Computed values

Within r2SCAN+rVV10, LiNa3Te2 [P-4m2] is found to have a nearest-neighbour Li–Te distance of 3.02 Å and a nearest-neighbour Na–Te distance of 3.02 Å. Within r2SCAN meta-GGA, Ag4MgSc [C2/m] is found to have a ħω_p (intraband, unscreened) of 5.34 eV, a lowest bare plasma energy over all polarisations of 5.10 eV, a lowest plasmon energy of 9.46 eV, a localised surface plasmon Q factor (−ε_1/ε_2) for 633 nm light of 0.33, a solar absorptance at zero transmittance of 39 % and a T_vis of a 10 nm film of 35 %. KCeCr2O8 [P-3m1] was studied in r2SCAN+U, where its net magnetization equals 0.08 μ_B/atom. Within r2SCAN meta-GGA, Y6CoPt2 [P21/c] is found to have a ⟨V_Bader⟩(Y) of 21.0 Å^3, a ⟨V_Bader⟩(Co) of 28.3 Å^3 and a ⟨V_Bader⟩(Pt) of 39.6 Å^3. Cs2NbSCl5 [I4mm] was studied in r2SCAN+rVV10, where its number of electrons in occupied 5p states per Cs atom equals 6.0, its occupied Cs 5p band center relative to the valence band maximum equals -6.23 eV, its number of electrons in occupied 4d states per Nb atom equals 3.6, its number of electrons in occupied 3p states per S atom equals 4.5, its occupied S 3p band center relative to the valence band maximum equals -0.91 eV and its number of electrons in occupied 3p states per Cl atom equals 5.5. BiMg3Y4 [R-3m] was studied in r2SCAN meta-GGA, where its resistivity–mean free path product along the worst axis equals 24.7 ×10⁻¹⁶ Ω m². FeMn2NNi [P4/mmm] was studied in r2SCAN meta-GGA, where its interband imaginary permittivity ε″ at 0.5 eV equals 25, its interband imaginary permittivity ε″ at 0.75 eV equals 28, its interband imaginary permittivity ε″ at 1 eV equals 26, its interband imaginary permittivity ε″ at 1.25 eV equals 20, its interband imaginary permittivity ε″ at 1.5 eV equals 15 and its interband imaginary permittivity ε″ at 2 eV equals 18. Within r2SCAN+rVV10, C15H13BrO3S [P21] is found to have a principal EFG component V_zz at the S site of 15.8 ×10²¹ V/m², an asymmetry parameter of the electric field gradient at S of 0.46, a modulus of the sulfur nuclear quadrupole coupling e²Qq/h of 26.5 MHz, a highest zero-field quadrupole resonance frequency of the S nuclei of 13.7 MHz, a principal EFG component V_zz at the Br site of 76.3 ×10²¹ V/m² and an asymmetry parameter of the electric field gradient at Br of 0.13. LaN2 [C2/c] was studied in r2SCAN meta-GGA (remark: metallic, and in good metals electrons carry most of the heat), where its electron thermal conductivity k_e at 300 K (WF law) equals 29 W/(m·K), its ratio of bulk to shear moduli (K/G) equals 2.37, its v_l equals 5.16 km s⁻¹, its transverse sound velocity equals 2.68 km s⁻¹, its Debye velocity equals 3.00 km s⁻¹, its Debye temperature T_D equals 365 K and its amorphous limit of the lattice thermal conductivity equals 0.98 W/(m·K). Within r2SCAN meta-GGA, Au2NiPt [P4mm] is found to have an unsigned on-site spin magnetic moment (Ni, w/ SOC) of 0.92 μB and an unsigned on-site spin magnetic moment (Pt, w/ SOC) of 0.29 μB. Sr2NiPdIn4 [Amm2] was studied in r2SCAN meta-GGA, where its N(E_F) equals 0.40 per eV per atom. Within r2SCAN+U, MgO7P2V [P2_1/c] is found to have a principal EFG component V_zz at the Mg site of 2.31 ×10²¹ V/m², an asymmetry parameter of the electric field gradient at Mg of 0.11, a modulus of the magnesium nuclear quadrupole coupling e²Qq/h of 11.1 MHz, a highest zero-field quadrupole resonance frequency of the Mg nuclei of 3.32 MHz, a principal EFG component V_zz at the V site of -1.61 ×10²¹ V/m² and an asymmetry parameter of the electric field gradient at V of 0.89. CrV3W2 [Cmmm] was studied in r2SCAN meta-GGA, where its C44 equals 69.0 GPa, its C55 equals 55.3 GPa and its C66 equals 111 GPa. BaMnO6Pt [P312] was studied in r2SCAN meta-GGA, where its volume equals 14.4 A^3/atom. HfNbRh6 [P4/mmm] was studied in r2SCAN meta-GGA, where its mean Bader charge on hafnium atoms equals 1.78 e, its mean Bader charge on niobium atoms equals 1.50 e and its mean Bader charge on rhodium atoms equals -0.55 e. C16H11FO4 [P-1] was studied in r2SCAN+rVV10, where its principal EFG component V_zz at the F site equals 27.1 ×10²¹ V/m² and its asymmetry parameter of the electric field gradient at F equals 0.17. Experimentally, BiMnO3 (monoclinic distorted perovskite, C2/c) has a band gap of 0.9 eV (powder, soft X-ray emission and absorption). orthorhombic BiMnO3 was studied in HSE06 hybrid DFT, where its calculated energy band gap equals 1.63 eV. Within r2SCAN meta-GGA, CaCo9Si4 [I4/mcm] is found to have a plasma energy ħω_p of 2.44 eV, a Fermi-surface rms average of v_F of 2.79 ×10⁵ m/s, an interconnect figure of merit ρλ of 27.2 ×10⁻¹⁶ Ω m², a lowest plasma frequency ω_p of 2.24 eV, a largest principal value of ω_p of 2.79 eV and a ρ × λ (best axis) of 22.7 ×10⁻¹⁶ Ω m². Within r2SCAN+rVV10, Y6Ge2SiTe3 [C2/m] is found to have an absorption cross section per unit volume of a small sphere in water from 400 to 700 nm of 14 μm²/μm³ and an absorption cross section per unit volume of a small sphere in water from 700 to 1350 nm of 5.4 μm²/μm³. Within r2SCAN meta-GGA, Ga2NiSr3 [Pnma] is found to have a plasma energy ħω_p of 1.99 eV, a Fermi-surface rms average of v_F of 2.23 ×10⁵ m/s, an interconnect figure of merit ρλ of 31.2 ×10⁻¹⁶ Ω m², a lowest plasma frequency ω_p of 1.18 eV, a largest principal value of ω_p of 2.87 eV and a ρ × λ (best axis) of 16.6 ×10⁻¹⁶ Ω m². Within r2SCAN meta-GGA, AgAsO3 [C2/m] is found to have an electron effective mass m_e* along the b direction of 0.29 m_0, an electron effective mass along c of 0.29 m_0 and an electron effective mass perpendicular to the bc plane of 0.32 m_0. Y3Pt2Au [Cmmm] was studied in r2SCAN meta-GGA, where its mean Bader charge on yttrium atoms equals 1.75 e, its mean Bader charge on platinum atoms equals -1.85 e and its mean Bader charge on gold atoms equals -1.55 e. Within r2SCAN meta-GGA, MgZrGe [Pnma] is found to have a nearest-neighbour Mg–Ge distance of 2.64 Å and a nearest-neighbour Zr–Ge distance of 2.82 Å. In4PtRuSr2 [Amm2] was studied in r2SCAN meta-GGA, where its ħω_p (intraband, unscreened) equals 3.85 eV, its lowest bare plasma energy over all polarisations equals 2.65 eV, its lowest plasmon energy equals 11.81 eV, its localised surface plasmon Q factor (−ε_1/ε_2) for 633 nm light equals 0.09, its solar absorptance at zero transmittance equals 42 % and its T_vis of a 10 nm film equals 32 %.